Computed values

CaY3ZnInSe8 (Pmn2_1, #31); r2SCAN+rVV10; magnetization M: 0.00 μB per atom
ZnZr8N4 (I4/m); r²SCAN; crystal elongation from the Wulff construction: 1.07; flatness of the crystal's equilibrium form: 1; percentage of total facet area from the dominant form in the equilibrium morphology: 42 %; mean surface energy of the equilibrium morphology: 1.83 J m⁻²; formation energy ΔE_f for a 5 nm crystallite: -1.017 eV per atom; Wulff shape sphericity Ψ: 0.94
ZnSiN2 (P3m1, #156); HSE; magnetization M: 0.00 μB per atom
MgBeTe2 (I-42d, #122); a search for surface states (r2SCAN) (remark: may differ on a face or cut of like energy); calculated portion of the bandgap spanned by surface states: 0.00 eV; calculated extent of occupied surface states into the band gap: 0.00 eV; calculated extent of unoccupied surface states into the band gap: 0.00 eV
NaRhRuO4 (Pnma, #62); r²SCAN; largest atom-resolved magnetic moment: 0.90 μ_B; J_s: 0.00 T; energy change from FM to the most stable non-FM ordering: -45 meV per magnetic atom
SiTeS (P2_1/c, #14); r2SCAN+rVV10; formation energy per atom: -0.39 eV per atom
GeAs4Te7 (P-3m1, #164); the study of doping limits (r2SCAN+rVV10, against HSE06's band edges); n-type Fermi-level pinning position below the conduction band edge: 0.55 eV; p-type Fermi level limit above E_v: -0.02 eV
Ba4CaMgH12 (P-3m1, #164); PBE0; calculated band gap: 4.10 eV
Mn2Co3Ge (P-3m1); r²SCAN; density ρ: 8.66 g cm⁻³; decomposition energy ΔE_d (compound minus competing phases): 19 meV per atom; cohesive energy of the solid: 4.31 eV per atom; DOS at the Fermi level: 0.45 per eV per atom
Sr10Al4Si6O(001) (Immm, #71); r²SCAN; r2SCAN molecular adsorption energy of CH4: -0.13 eV
TiTaAl2(211) (P4/mmm, #123); r²SCAN; E_surf: 2.20 J m⁻²
Ti5Ta3Al2B8C2 (P63/mmc); r²SCAN; bulk modulus B_0: 227 GPa
Sc3In2B4 (P-3m1, #164); r²SCAN; magnetization M: 0.00 μB per atom
Sr3Ca3Mn5TiO18 (I-4); r2SCAN+U; magnetization M: 0.10 μB per atom
LiTa5O13 (Pmc2_1, #26); r²SCAN; density ρ: 8.37 g cm⁻³; decomposition energy ΔE_d (compound minus competing phases): 18 meV per atom; cohesive energy of the solid: 7.16 eV per atom
Bi12IrTa2ReO28(011) (P1, #1); r²SCAN; E_surf: 0.54 J m⁻²
Mn2TiN3 (P-3m1); r²SCAN; largest atom-resolved magnetic moment: 3.47 μ_B; J_s: 0.00 T; magnitude of the spin polarisation of the Fermi-level density of states: 0.00 %; energy change from FM to the most stable non-FM ordering: -33 meV per magnetic atom
W4B3 (C2/m); r²SCAN; magnetization M: 0.00 μB per atom
Co8NiCu6 (P-3m1, #164); r²SCAN; atomic volume: 11.0 A^3/atom
Ni9ZnGa2(113) (P4/mmm, #123); RPBE; E_ads of COOH (RPBE): -0.68 eV; E_ads of HCOO (RPBE): -0.94 eV; E_ads(COOH) − E_ads(HCOO) (RPBE): 0.26 eV
KLuO2 (P6_3/mmc, #194); r2SCAN+rVV10; density ρ: 6.77 g cm⁻³; decomposition energy ΔE_d (compound minus competing phases): -174 meV per atom; cohesive energy of the solid: 5.85 eV per atom
GdAlO3 (Ia-3, #206); an estimate of Ce³⁺'s light (PBEsol ΔSCF and a learned potential's force constants, scaled to measurement); predicted energy of the 5d–4f luminescence of Ce³⁺: 2.43 eV
K5InMo4O16 (C2/c, #15), neutral O monovacancy; r²SCAN; change in total cell magnetization due to one vacancy: 0.00 μ_B
Zn6In5GaAs6Te6 (Pm, #6); r2SCAN+rVV10; shear modulus of elasticity: 28 GPa; elastic modulus: 71 GPa
SrAlSiN3 (Cc); r²SCAN; shear modulus of elasticity: 102 GPa; elastic modulus: 255 GPa
BaMgSe2 (Pnma, #62); r2SCAN+rVV10; formation energy per atom: -1.92 eV per atom
Hf5Ge2Si3O20 (I-4); r²SCAN; density ρ: 8.01 g cm⁻³; decomposition energy ΔE_d (compound minus competing phases): 47 meV per atom; cohesive energy of the solid: 6.83 eV per atom
FeSi-type OsSi, compare: mixture; DFT-LDA; V_0 (LDA): 13.15 A^3/atom; E_form calculated within the LDA: -0.400 eV per atom [measured: volume 13.22 Å³/atom (diffraction), formation enthalpy -0.338 eV/atom (298 K)]
LiSc2I2Br (I4/mmm, #139), face: (0 0 1); r2SCAN+rVV10; mean surface energy of the equilibrium morphology: 0.29 J m⁻²; percentage of total facet area from the dominant form in the equilibrium morphology: 52 %; flatness of the crystal's equilibrium form: 2.7; crystal elongation from the Wulff construction: 1; Wulff shape sphericity Ψ: 0.79; formation energy ΔE_f for a 5 nm crystallite: -1.062 eV per atom
Cd3SiO5 (P4/nmm), Na on Cd's site; the study of a defect (r2SCAN, against HSE06's band edges, with one trapped carrier's self-interaction removed); dopant E_form (mid-gap Fermi level): 0.94 eV
ordered K0.5Na0.5BTeO5(010) (Pna2_1, #33); r²SCAN; E_surf: 0.95 J m⁻²
ordered Ba0.875Sr2Ca0.125Fe2N4 (P1, #1); r²SCAN; atomic volume: 18.7 A^3/atom